PBEsol run on La₃O (P6₃22, no. 182), in the unit cell of Y₃O finished: calculated bandgap energy = 0.00 eV
HSE06+D3(BJ) run on C₃Si₂ (Imma, no. 74) (remark: doubtful: the k-mesh, or the interpolation on it, may be too coarse) finished: N(E) within ~0.2 eV of EF = 0.173 states/eV per atom
r²SCAN0 run on carbon dioxide (P4₂/mnm, no. 136), at a pressure of 1.5 GPa finished: calculated smallest valence-to-conduction band gap at the same k-point = 10.26 eV
SOGGA run on Au₄Bi₄Sr (I4/m, no. 87) finished: calculated bandgap energy = 0.00 eV
HISS run on wurtzite zinc sulphide (P6₃mc, no. 186), wurtzite input cell finished: calculated bandgap energy = 3.99 eV; vs measured: band gap 3.87 eV
HSEsol+SOC run on C₃TaTi₃ (Cmcm, no. 63), ε_biax = -1.6% in the (010) plane finished: calculated bandgap energy = 0.00 eV
PET-OMat-S (machine-learned potential) run on scandium phosphide (P6₃/mmc, no. 194) finished: volume = 19.4 Å^3/atom; vs measured: ScP (Fm-3m): volume 18.74 Å³/atom (diffraction)
PBEsol run on Cr₂Ta₃W₃ (Immm, no. 71), in the unit cell of Ta₃W₃Mo₂ finished: N(E) within ~0.2 eV of EF = 0.595 states/eV per atom
WC run on V3Ag2 (I4/mmm) finished: N(E) within ~0.2 eV of EF = 0.803 states/eV per atom
N12 run on Bi₂FeNiZr₄ (Pm, no. 6) finished: N(E) within ~0.2 eV of EF = 0.784 states/eV per atom
PBEsol run on TaS2, sheet, +1.2% uniaxial strain in its plane, at right angles to a shortest lattice vector finished: N(E) within ~0.2 eV of EF = 0.763 states/eV per atom, strain-induced change in total energy = 1.423 meV per atom, uniaxial stress as force per unit width (positive for tension) = 1.283 N/m
rSCAN run on tin ditelluride (Fd3̄m, no. 227) finished: E_form = -0.12 eV atom⁻¹
PET-OMAD-S (machine-learned potential) run on Hf₂N₄Sc₃ (R3̄m, no. 166) finished: elastic stiffness c44 = 53.04 GPa, VRH Poisson's ratio = 0.275, longitudinal wave speed cL in a polycrystal = 5.955 km s⁻¹, polycrystalline transverse sound velocity = 3.315 km s⁻¹, θD^el = 472.5 K
r2SCAN run on Al₂Hf₂Ir₂MnNi (P4̄m2, no. 115) finished: B0 = 206 GPa
N12 run on SC16 gallium(III) arsenide (Pa3̄, no. 205), -4.5% uniaxial strain parallel to [111] finished: strain-induced change in total energy = 15.86 meV per atom, uniaxial normal stress (compression negative) = -5.243 GPa
r²SCAN+D3(BJ) run on SnMo2S3Se3 (P3m1) finished: E_form = -0.56 eV atom⁻¹
PET-MAD-S 1.6 (machine-learned potential) run on BrCsGeI₂ (Pmmm, no. 47) finished: G_VRH = 9.63 GPa, VRH Young's modulus = 24.63 GPa, VRH Poisson's ratio = 0.279, longitudinal wave speed cL in a polycrystal = 2.625 km s⁻¹, polycrystalline transverse sound velocity = 1.454 km s⁻¹, θD^el = 141.8 K
TASK run on KSrAs (P4/nmm), on the lattice of KSrSb finished: onset energy of strong light absorption (abs. coeff. 10/μm) = 3.302 eV, reflectance at 589 nm = 13.68 %, n at 589 nm = 2.174, imaginary part of the refractive index at 589 nm = 0.000, n at 193 nm = 1.104, imaginary part of the refractive index at 193 nm = 1.194
LAK run on LiHTe (Pmc21) (remark: doubtful) finished: effective mass of electrons = 0.46 mₑ
PET-OMat-S (machine-learned potential) run on Zn6S3Se2Te (R3m), +4.5% shear strain between [0001] and [1-100] finished: strain-induced change in total energy = 3.397 meV per atom, shear component of the stress tensor = 1.053 GPa
vdW-DF run on PbSeSnTe (Pmm2, no. 25), -1.5% uniaxial strain parallel to [100] finished: calculated smallest valence-to-conduction band gap at the same k-point = 0.162 eV
HSE06 run on OZr₂ (P3̄m1, no. 164) finished: N(E) within ~0.2 eV of EF = 0.227 states/eV per atom, average Fermi velocity = 7.148 10⁵ m/s
LDA run on SSeTi (Pc, no. 7) finished: calculated bandgap energy = 1.09 eV
PBEsol run on CoHf₃PdSi₄ (Cm, no. 8) finished: volume = 15.3 Å^3/atom
PBEsol run on CeGd₂In₃ (P4/mmm, no. 123) finished: N(E) within ~0.2 eV of EF = 1.536 states/eV per atom, electron spin polarization in an energy window around EF = 44.07 %, largest local magnetic moment (spin contribution) = 6.955 Bohr magnetons, G_VRH = 30.62 GPa, VRH Young's modulus = 77.89 GPa, elastic stiffness c11 = 67.57 GPa
RS-DDH run on AlAsSiS (P3m1), +0.5% biaxial strain in the (0001) plane finished: calculated bandgap energy = 1.99 eV
MACE-MPA-0 (machine-learned potential) run on La₂Pt₃Sb₄Zn (P4̄m2, no. 115) finished: volume = 23.4 Å^3/atom
PBEsol run on B₂Co₂LaO₃Y₂ (I4/mmm, no. 139) finished: volume = 12.3 Å^3/atom
MS0 run on silver bismuth telluride (P4/mmm, no. 123) finished: volume = 28.9 Å^3/atom; vs measured: AgBiTe2 (P-3m1): volume 29.89 Å³/atom (diffraction)
r2SCAN run on Ca₂CrO₄ (I4/mmm, no. 139), AFM, alternating (110) planes finished: calculated bandgap energy = 0.00 eV
r2SCAN run on Mn4CoAl5 (P4/mmm) finished: N(E) within ~0.2 eV of EF = 0.405 states/eV per atom, electron spin polarization in an energy window around EF = -31.26 %, largest local magnetic moment (spin contribution) = 2.676 Bohr magnetons
r2SCAN run on GaMn₂O₆V (R3, no. 146), +1.6% (0001) biaxial strain, out-of-plane dimension fixed finished: calculated bandgap energy = 0.00 eV